Computed values

We ran r²SCAN on Sr8Hg7BeS16 (P-1) and found that its compression modulus is 20 GPa.
We ran RPBE on Pd3Pb (Pm-3m) (compare: elements) and found that its V$_{RPBE}$ is 17.90 A^3/atom and its E$_{form}$ (GGA-RPBE) is -0.275 eV per atom. Measurements on it find a volume of 16.16 Å³/atom (diffraction) and a formation enthalpy of -118 kJ/mol (give or take 0.032, by direct synthesis calorimetry).
When the (10$\bar{1}$4) facet of Ti$_{2}$CO (R$\bar{3}$m) is calculated with r²SCAN, the surface energy γ is 1.7 J m⁻².
When Bi$_{7}$Ge$_{8}$IrTe$_{20}$ (P3m1) (nonmagnetic calculation) is calculated with r2SCAN+D4, the E$_{f}$ is -0.1 eV per atom.
When CuYS$_{2}$ (P3m1) is calculated with HSE, the theoretical minimum direct band gap is 3.04 eV and the theoretical band-gap energy (incl. SOC) is 2.34 eV.
We ran a hydrogen-like model (on r2SCAN's band mass) on interstitial Li in NiAs-type BaO (P63/mmc) (remark: a hydrogen-like estimate) and found that its defect donor level below the conduction band edge is 0.02 eV and its ionization energy of the deepest defect level, measured from the nearer band edge is 0.02 eV.
We ran r²SCAN on BaGeSi (P2$_{1}$3) and found that its E$_{f}$ is -0.5 eV per atom.
We ran DD-r2SCANH with spin-orbit coupling on Zn$_{4}$TeSe$_{3}$ (P$\bar{4}$3m) and found that its theoretical energy band gap is 2.3 eV.
We ran r2SCAN+rVV10 on the (111) facet of InPtMg (Pnma) (remark: perhaps lowered by a distortion) and found that its surface energy γ is 1.1 J m⁻².
We ran r²SCAN on the (001) facet of NbTmSi (P4/nmm) and found that its energy of hydrogen adsorption with the regularized-restored SCAN (r²SCAN) functional is -0.56 eV, its energy of nitrogen adsorption with the regularized-restored SCAN (r²SCAN) functional is -1.60 eV and its difference in adsorption energies (H minus N) at the r²SCAN level is 1.04 eV.
We ran r²SCAN on a neutral In vacancy in tetragonal InTlTe$_{2}$ (I4/mcm) (indium chemical potential at its upper limit) and found that its defect formation energy is 3.0 eV.
When Ca$_{6}$K$_{2}$Si$_{4}$O$_{15}$ (P2/c) is calculated with HSE, the theoretical energy band gap is 6.7 eV.
When IrSi$_{64}$ (R$\bar{3}$m) is calculated with revTPSS, the E$_{f}$ is 0.0 eV per atom.
We ran r²SCAN on GaCuPd$_{4}$ (Cmmm) and found that its E$_{f}$ is -0.4 eV per atom.
When BaSr2Ca2F10 (I4/mmm) is calculated with HSE, the theoretical energy band gap is 8.6 eV.
We ran r²SCAN on the (001) surface of AgHg2GaS4 (I-42m) and found that its surface energy γ is 0.2 J m⁻².
We ran r2SCAN+rVV10 on Er$_{2}$SrSe$_{4}$ (Pnma) and found that its compression modulus is 60 GPa.
When L21 SnNi$_{2}$Sc is calculated with r2SCAN+rVV10, the elastic shear modulus is 61 GPa and the Young's modulus is 162 GPa.
We ran r2SCAN+U on BaCrP$_{2}$O$_{8}$ (C2/m) and found that its elastic shear modulus is 47 GPa and its Young's modulus is 116 GPa.
We ran rev-vdW-DF2 on ScSeI (Pmmn) and found that its net spin moment is 0.0 Bohr magnetons per atom.
We ran r²SCAN on Sn$_{4}$Mg$_{7}$Ca$_{3}$ (C2/m) and found that its compression modulus is 43 GPa.
We ran r²SCAN on Ac2CdTl (Fm-3m) and found that its highest magnetic moment on any atom is 0.15 μ_B, its magnetic polarization J is 0.07 T, its unsigned degree of spin polarisation at E$_{F}$ is 27 % and its E(lowest non-FM order) − E(FM) is 8 meV per magnetic atom.
We ran r2SCANh on In8As7P (F-43m) and found that its average volume per atom is 28 A^3/atom.
We ran r²SCAN on UNa$_{4}$S$_{5}$ (I4/m) and found that its compression modulus is 32 GPa.
When a dilute solid solution of arsenic in Zr$_{2}$Hf$_{2}$N$_{3}$ (C2/m) is calculated with r²SCAN, the dissolution energy of arsenic is 0.60 eV, the solution enthalpy ΔH$_{sol}$ of As at the solid solubility limit is 3.54 eV and the As impurity relaxation volume Ω$_{rel}$ is 15.6 Å3.
We ran r²SCAN on the (010) facet of LuNaCl$_{4}$ (Pbcn) and found that its surface energy γ is 0.2 J m⁻².
We ran r²SCAN on the (110) surface of Re2FeSn (F-43m) and found that its surface energy γ is 1.4 J m⁻².
We ran HSE on ZnAlSbTe (Pmn21) and found that its theoretical minimum direct band gap is 2.13 eV and its theoretical band-gap energy (incl. SOC) is 1.92 eV.
We ran RPBE on Pd6S (P-31c) (remark: −2.26 eV on another face) and found that its RPBE ΔΔE_ads (O − OOH) is -2.85 eV.
When NiTb3Si2(0 0 1) surface (No. 62) is calculated with r²SCAN, the vacuum work function is 3.5 eV.
We ran r2SCAN+rVV10 on Na$_{2}$TeO$_{4}$ (Pbcn) and found that its compression modulus is 76 GPa.
We ran r2SCAN+rVV10 on the (201) facet of In$_{2}$AgI$_{3}$ (Pnma) and found that its surface energy γ is 0.2 J m⁻².